{"compound": "Al2PbCeO6", "space_group": "#155", "system": "-1.2% (0001) biaxial strain", "method": "HSE06", "calculated energy gap [eV]": 1.23}
{"compound": "Ni20Nb3C6", "space_group": "#225", "method": "PBE", "lattice parameter a [angstrom]": 10.51}
{"compound": "Co2Ru2TiTa", "space_group": "#44", "method": "r2SCAN", "maximum distance from Ru to its first-shell neighbors [angstrom]": 2.920}
{"compound": "InAgTe2", "space_group": "#160", "system": "+0.8% (11-20) biaxial strain", "method": "vdW-DF-cx", "volume [Å³ per atom]": 33.9, "experimental value": "unstrained InAgTe2 (I-42d): volume = 33.02 Å³/atom (diffraction)"}
{"compound": "Sr2HfFeO6", "space_group": "Fm-3m", "system": "-1.6% biaxial strain in the (001) plane", "method": "r2SCAN", "remark": "doubtful", "density of electronic states g(E) within roughly 0.2 eV on either side of the Fermi level [states/eV per atom]": 0.322, "spin polarization near E_F [%]": -100, "E(ε) − E(0) [meV per atom]": 5.370}
{"compound": "HfSiC2", "space_group": "#186", "system": "+1.5% (10-10) biaxial strain", "method": "PBEsol", "remark": "doubtful", "average ε_∞": 13.05, "directionally averaged long-wavelength refractive index": 3.613}
{"compound": "GeTiO3", "space_group": "#221", "system": "pressurized to 3 GPa", "method": "MACE-MPA-0 (machine-learned potential)", "VRH shear modulus G [GPa]": 60.82, "polycrystalline Young's modulus (Hill) [GPa]": 163.2, "elastic stiffness constant C11 [GPa]": 297.8, "elastic stiffness constant C12 [GPa]": 108.2, "elastic stiffness constant C44 [GPa]": 44.84}
{"compound": "AlGaNP", "space_group": "#156", "system": "pressurized to 1.5 GPa", "method": "PBEsol", "volume [Å³ per atom]": 15.3}
{"compound": "H2CoO2", "space_group": "#12", "method": "PBE0", "maximum site-projected spin moment [μB]": 2.651}
{"compound": "Ni10ZrBa", "space_group": "#191", "system": "+2% (0001) biaxial strain", "method": "PBEsol", "calculated energy gap [eV]": 0.00}
{"compound": "SnZrSe4", "system": "two-dimensional structure", "method": "WC+SOC", "density of electronic states g(E) within roughly 0.2 eV on either side of the Fermi level [states/eV per atom]": 0.203}
{"compound": "tetragonal WSrO4", "system": "pressurized to 6 GPa", "method": "PET-OMAD-S (machine-learned potential)", "volume [Å³ per atom]": 13.4}
{"compound": "Si5GeN8", "space_group": "Pm", "method": "WC", "calculated minimum direct energy gap [eV]": 4.165}
{"compound": "CrInO3", "space_group": "#161", "system": "+2% (11-20) biaxial strain", "method": "PBE", "lattice parameter a [angstrom]": 5.365, "c-axis length [angstrom]": 14.15, "theoretical density [g/cm^3]": 6.184, "mean nearest-neighbour (NN) spacing [angstrom]": 2.029, "d_min(Cr–first shell) [angstrom]": 1.990, "maximum distance from Cr to its first-shell neighbors [angstrom]": 2.101}
{"compound": "Ga2In4P3Sb3", "space_group": "#8", "method": "LDA", "formation energy [eV per atom]": -0.13}
{"compound": "Cs2AgInCl6 double perovskite", "space_group": "Fm-3m", "system": "+3% biaxial strain in the (001) plane", "method": "PBEsol", "remark": "doubtful", "hole eff. mass (directional harmonic avg.) [mₑ]": 1.014}
{"compound": "WVN2", "space_group": "#31", "method": "PBEsol", "volume [Å³ per atom]": 11.1}
{"compound": "Sr2GaSbO6", "space_group": "P4/mmm", "method": "optB88-vdW", "volume [Å³ per atom]": 12.7}
{"compound": "InGa5Sc2N8", "space_group": "P-42m", "system": "-2% uniaxial strain along [001]", "method": "PBEsol", "lattice parameter a [angstrom]": 4.664, "c-axis length [angstrom]": 9.177, "theoretical density [g/cm^3]": 5.535, "mean nearest-neighbour (NN) spacing [angstrom]": 1.985, "d_min(Ga–first shell) [angstrom]": 1.953, "maximum distance from Ga to its first-shell neighbors [angstrom]": 1.967}
{"compound": "hexagonal BN", "method": "rev-vdW-DF2", "remark": "doubtful", "hole eff. mass (directional harmonic avg.) [mₑ]": 0.953}
{"compound": "CuAu-ordered GaAlN2", "space_group": "P-4m2", "system": "-1% biaxial strain in the (110) plane", "method": "PBE", "lattice parameter a [angstrom]": 3.168, "c-axis length [angstrom]": 4.418, "theoretical density [g/cm^3]": 4.671, "mean nearest-neighbour (NN) spacing [angstrom]": 1.916, "d_min(Ga–first shell) [angstrom]": 1.962, "maximum distance from Ga to its first-shell neighbors [angstrom]": 1.962}
{"compound": "NbTiGe2Si2", "space_group": "#22", "system": "uniaxial strain ε = -2% along [010]", "method": "PBEsol", "maximum distance from Ge to its first-shell neighbors [angstrom]": 2.833, "average strain perpendicular to the loading direction [%]": 0.197}
{"compound": "RbNa3F4", "space_group": "#74", "system": "ordering with Imma symmetry, 50% of pairs unlike", "method": "PBE+D3", "electron effective mass m* [mₑ]": 1.05}
{"compound": "HfSSe", "space_group": "P3m1", "method": "rev-vdW-DF2", "VRH shear modulus G [GPa]": 25.95, "polycrystalline Young's modulus (Hill) [GPa]": 62.90, "elastic stiffness constant C11 [GPa]": 130.2, "elastic stiffness constant C12 [GPa]": 25.49, "elastic stiffness constant C13 [GPa]": 8.56}